Computed values

When TaUCa₄O₉ (P3c1, No. 158) is calculated with DFT-r2SCAN (remark: the magnetic order is undecided), the largest site-resolved magnetic moment is 0.87 Bohr magnetons and the spontaneous magnetization is 0.05 T. When Sr4Fe4O11 (Cmmm) is calculated with DFT-r2SCAN, the largest site-resolved magnetic moment is 3.68 Bohr magnetons, the spontaneous magnetization is 0.00 T and the ferromagnetic stabilization energy relative to the lowest competing magnetic order is -166 meV per magnetic atom. When it is measured, the ordered moment is 3.55 μB (for Fe, the largest, as the other Fe site stays paramagnetic). When CrCsCl₂F (I4/mcm, No. 140) is calculated with r²SCAN+rVV10, the largest site-resolved magnetic moment is 3.07 Bohr magnetons, the spontaneous magnetization is 0.00 T and the ferromagnetic stabilization energy relative to the lowest competing magnetic order is -17.8 meV per magnetic atom. When Ga₂Co₃Sr (P6/mmm, No. 191) is calculated with DFT-r2SCAN, the largest site-resolved magnetic moment is 1.45 Bohr magnetons, the spontaneous magnetization is 0.42 T, the absolute DOS spin polarization at EF is 35 % and the ferromagnetic stabilization energy relative to the lowest competing magnetic order is 24 meV per magnetic atom. We ran DFT-PBE on EuPtSi3 (I4mm) and found that its largest site-resolved magnetic moment is 6.66 Bohr magnetons, its spontaneous magnetization is 0.00 T, its absolute DOS spin polarization at EF is 0.0 % and its ferromagnetic stabilization energy relative to the lowest competing magnetic order is -2 meV per magnetic atom. Measurements on it find a saturation moment per atom of 1.36 μB (tetragonal BaNiSn3-type, single crystal, in a saturating field, 2 K, magnetization). We ran r²SCAN+rVV10 on sodium iron arsenide (P4/nmm, No. 129) and found that its largest site-resolved magnetic moment is 2.94 Bohr magnetons, its spontaneous magnetization is 0.00 T and its ferromagnetic stabilization energy relative to the lowest competing magnetic order is -261 meV per magnetic atom. In experiments on it, the ordered moment is 0.17 μB (for Fe). We ran DFT-r2SCAN on IrCdNa₂O₄ (C2/m, No. 12) and found that its largest site-resolved magnetic moment is 0.46 Bohr magnetons, its spontaneous magnetization is 0.12 T and its ferromagnetic stabilization energy relative to the lowest competing magnetic order is 3 meV per magnetic atom. When Cr₅TlTe₈ (C2/m, No. 12) is calculated with r²SCAN+rVV10, the largest site-resolved magnetic moment is 3.22 Bohr magnetons, the spontaneous magnetization is 0.47 T, the absolute DOS spin polarization at EF is 98 % and the ferromagnetic stabilization energy relative to the lowest competing magnetic order is 16 meV per magnetic atom. We ran DFT-r2SCAN on Os₂Li₄O₇ (P1̄, No. 2) and found that its largest site-resolved magnetic moment is 1.10 Bohr magnetons, its spontaneous magnetization is 0.00 T and its ferromagnetic stabilization energy relative to the lowest competing magnetic order is -262 meV per magnetic atom. We ran r²SCAN+rVV10 on WLiNaCl₆ (Pmmm, No. 47) and found that its largest site-resolved magnetic moment is 1.08 Bohr magnetons, its spontaneous magnetization is 0.00 T and its ferromagnetic stabilization energy relative to the lowest competing magnetic order is -97 meV per magnetic atom. We ran r²SCAN+rVV10 on MnNiO₂F₂ (Cmmm, No. 65) and found that its largest site-resolved magnetic moment is 2.37 Bohr magnetons, its spontaneous magnetization is 0.00 T and its ferromagnetic stabilization energy relative to the lowest competing magnetic order is -16 meV per magnetic atom. We ran r²SCAN+U+rVV10 on Cr₅Li₁₃O₁₈ (P1̄, No. 2) and found that its largest site-resolved magnetic moment is 1.63 Bohr magnetons, its spontaneous magnetization is 0.28 T and its ferromagnetic stabilization energy relative to the lowest competing magnetic order is 2 meV per magnetic atom. We ran r²SCAN+rVV10 on GdSb2O4Cl (P4/mmm) and found that its largest site-resolved magnetic moment is 6.88 Bohr magnetons, its spontaneous magnetization is 0.00 T and its ferromagnetic stabilization energy relative to the lowest competing magnetic order is -2 meV per magnetic atom. When TiNiCl₆ (R3̄, No. 148) is calculated with r²SCAN+U, the largest site-resolved magnetic moment is 1.68 Bohr magnetons, the spontaneous magnetization is 0.00 T and the ferromagnetic stabilization energy relative to the lowest competing magnetic order is -2.4 meV per magnetic atom. When FeMnLiO₄ (Imma, No. 74) is calculated with r²SCAN+U, the largest site-resolved magnetic moment is 3.98 Bohr magnetons, the spontaneous magnetization is 0.33 T and the ferromagnetic stabilization energy relative to the lowest competing magnetic order is -34 meV per magnetic atom. When CrCs₂P₂ (P4₂/m, No. 84) is calculated with r²SCAN+rVV10, the largest site-resolved magnetic moment is 1.85 Bohr magnetons, the spontaneous magnetization is 0.00 T and the ferromagnetic stabilization energy relative to the lowest competing magnetic order is -13 meV per magnetic atom. We ran r²SCAN+rVV10 on VNaBr₃ (Cmcm, No. 63) and found that its largest site-resolved magnetic moment is 2.47 Bohr magnetons, its spontaneous magnetization is 0.00 T and its ferromagnetic stabilization energy relative to the lowest competing magnetic order is -135.7 meV per magnetic atom. When NeFeF3 (Pm-3m) is calculated with r²SCAN+U, the largest site-resolved magnetic moment is 4.09 Bohr magnetons, the spontaneous magnetization is 0.00 T and the ferromagnetic stabilization energy relative to the lowest competing magnetic order is -167 meV per magnetic atom. When CsFeCr2O8 (C2/m) is calculated with r²SCAN+U, the largest site-resolved magnetic moment is 3.99 Bohr magnetons, the spontaneous magnetization is 0.00 T and the ferromagnetic stabilization energy relative to the lowest competing magnetic order is -6 meV per magnetic atom. We ran DFT-r2SCAN on NiCs₄O₂Br₃ (P1̄, No. 2) and found that its largest site-resolved magnetic moment is 0.65 Bohr magnetons, its spontaneous magnetization is 0.03 T and its ferromagnetic stabilization energy relative to the lowest competing magnetic order is 0.0 meV per magnetic atom. We ran DFT-PBE on HfU₃Sb₅ (P6₃/mcm, No. 193) and found that its largest site-resolved magnetic moment is 2.34 Bohr magnetons, its spontaneous magnetization is 0.40 T, its absolute DOS spin polarization at EF is 92 % and its ferromagnetic stabilization energy relative to the lowest competing magnetic order is 33 meV per magnetic atom. When Mn₃Cs₂Te₄ (Ibam, No. 72) is calculated with DFT-PBE, the largest site-resolved magnetic moment is 4.08 Bohr magnetons, the spontaneous magnetization is 0.00 T and the ferromagnetic stabilization energy relative to the lowest competing magnetic order is -314 meV per magnetic atom. We ran DFT-r2SCAN on Ti₇N₃ (R3m, No. 160) and found that its largest site-resolved magnetic moment is 0.26 Bohr magnetons, its spontaneous magnetization is 0.00 T, its absolute DOS spin polarization at EF is 0.0 % and its ferromagnetic stabilization energy relative to the lowest competing magnetic order is -1.4 meV per magnetic atom. When Cr₅Ca₂O₁₀ (P1̄, No. 2) is calculated with r²SCAN+U, the largest site-resolved magnetic moment is 2.35 Bohr magnetons, the spontaneous magnetization is 0.00 T and the ferromagnetic stabilization energy relative to the lowest competing magnetic order is -6.8 meV per magnetic atom.